compound, symmetry, system, lab value, theory, remark, result
Pb2SbI, R-3m, -, -, revTPSS, -, calculated band-gap energy 0.00 eV
Sc2Ru3Ir, "R-3m, No. 166", at the lattice parameters of Sc2Fe3Ir, -, PBEsol+SOC, -, D(E) averaged from about 0.2 eV below to about 0.2 eV above EF 0.740 states/eV per atom
MgGa2Ge2, "I4/mmm, No. 139", -, -, r²SCAN, -, D(E) averaged from about 0.2 eV below to about 0.2 eV above EF 0.318 states/eV per atom
Sn2SiGe2, "R3m, No. 160", -, -, PET-OMat-S (machine-learned potential), -, cell volume per atom 28.0 Å³/atom
BaCaNiSbO6, "F-43m, No. 216", -, -, PBEsol, doubtful: the cell and its end members may not have kept one structure, mixing enthalpy with respect to Fm-3m Ba2NiSbO6 and Fm-3m Ca2NiSbO6 17.72 meV per atom
TaTiB4, Pmma, 2 + 2 superlattice, -, PBEsol, -, D(E) averaged from about 0.4 eV below to about 0.4 eV above EF 0.235 states/eV per atom; arithmetic mean of the Voigt and Reuss shear moduli 256.7 GPa; VRH Young's modulus 596.5 GPa; isotropic Poisson ratio (VRH) 0.162; isotropic aggregate VP 8.575 km s⁻¹; vt (polycrystal) 5.448 km s⁻¹
wurtzite MgTe, "P63mc, No. 186", [11-20] axis strained uniaxially by -3%, -, PET-MAD-S 1.6 (machine-learned potential), without LO-TO splitting, highest optical phonon frequency at Γ 283 1/cm
LiCdP, P63mc, -, -, PET-OMAD-S (machine-learned potential), -, formation energy -0.41 eV per atom
Mg2SnGeSe6, R3, -, -, HSE06, -, cell volume per atom 23.4 Å³/atom
YCuOSe, P4/nmm, at 10 GPa, "YCuOSe (P4/nmm) at ambient pressure: optical gap = 2.58 eV (polycrystal, bulk)", HSE06, -, calculated band-gap energy 2.90 eV
HfTaTi2N4, "Cmmm, No. 65", at the lattice parameters of HfZrTi2N4, -, HISS, "doubtful: the k-mesh, or the interpolation on it, may be too coarse", D(E) averaged from about 0.2 eV below to about 0.2 eV above EF 0.392 states/eV per atom
CuAuSn, "I4/mmm, No. 139", +1.5% (001) biaxial strain, -, PBEsol, doubtful, strain energy per atom 2.410 meV per atom
SnSi4Ge2C, Pm, "+2% biaxial strain in the (001) plane, other dimensions held", -, r2SCAN+SOC, -, D(E) averaged from about 0.2 eV below to about 0.2 eV above EF 0.097 states/eV per atom; strain energy per atom 10.16 meV per atom; average of the two in-plane principal stresses (tension taken as positive) 3.985 GPa
TiNb3C2P2, "P3m1, No. 156", -, -, r²SCAN, -, ρ 6.406 g/cm^3; nearest-neighbor distance averaged over all atoms 2.294 Å; cell parameter a 3.276 Å; lattice parameter c 11.51 Å; ⟨d⟩ from the Nb site to its 3 NNs 2.228 Å
SnSi5, I-4m2, -, -, BEEF-vdW, -, incompressibility 76 GPa
alpha-Ti, "P63/mmc, No. 194", +1% (10-10) biaxial strain, -, PET-OMAD-S (machine-learned potential), -, strain energy per atom 1.794 meV per atom; average of the two in-plane principal stresses (tension taken as positive) 1.863 GPa
Mg3Ga, "Pm-3m, No. 221", -, -, optPBE-vdW, -, D(E) averaged from about 0.2 eV below to about 0.2 eV above EF 0.398 states/eV per atom; average electron speed at the Fermi level 10.36 10⁵ m/s
MgHg2ZnTe2S2, Fmm2, -, -, PBEsol, -, incompressibility 50 GPa
YTa2Si2C, "P4/mmm, No. 123", -, -, HSE06, -, D(E) averaged from about 0.2 eV below to about 0.2 eV above EF 0.369 states/eV per atom
MgTl2SiS4, "I-42m, No. 121", -, -, SCAN+rVV10, -, calculated band-gap energy 1.03 eV
α-cristobalite SiO2, -, -, "shear modulus = 39.1 GPa (α-cristobalite, 298 K, Voigt-Reuss-Hill average), Young's modulus = 65.17 GPa (α-cristobalite, 298 K, isotropic aggregate average from single-crystal elastic constants), C11 = 59.4 GPa (Brillouin scattering), C12 = 3.8 GPa (single crystal, Brillouin scattering), C13 = -4.4 GPa (single crystal, Brillouin scattering), C33 = 42.4 GPa (single crystal, Brillouin scattering)", PET-OMAD-S (machine-learned potential), -, arithmetic mean of the Voigt and Reuss shear moduli 37.50 GPa; VRH Young's modulus 54.47 GPa; C11 49.04 GPa; C12 2.77 GPa; C13 -8.83 GPa; C33 39.86 GPa
MgSiO3, "Ibam, No. 72", -, -, PBEsol, -, electron effective mass m* 0.49 m_0
Ga2TeSe, "R3m, No. 160", +1.5% (0001) biaxial strain, "GaTe0.5Se0.5 (alloy, monoclinic, C2/m): band gap = 1.8 eV (nanostructure, photoluminescence)", HSE06+D3, -, calculated direct band gap 1.032 eV; strain energy per atom 3.637 meV per atom; average of the two in-plane principal stresses (tension taken as positive) 1.456 GPa
IrCu2Al, "F-43m, No. 216", -, -, r²SCAN, -, cell volume per atom 12.8 Å³/atom